| Formula | Symmetry | System | Theory | Calculated bandgap energy [eV] | measured |
|---|---|---|---|---|---|
| Ga2NAs | No. 26 | - | TPSS | 0.0 | - |
| ZrIrSb | F-43m | on the lattice of ZrIrBi | HSE12 | 2.2 | unstrained ZrIrSb (F-43m): optical gap = 1.9 eV (diffuse reflectance) |
| Rb2ZnCl4 | No. 139 | on the lattice of Rb2CdCl4 | rSCAN | 3.9 | - |
| Mg2TiO4 | No. 55 | - | PBEsol | 2.6 | - |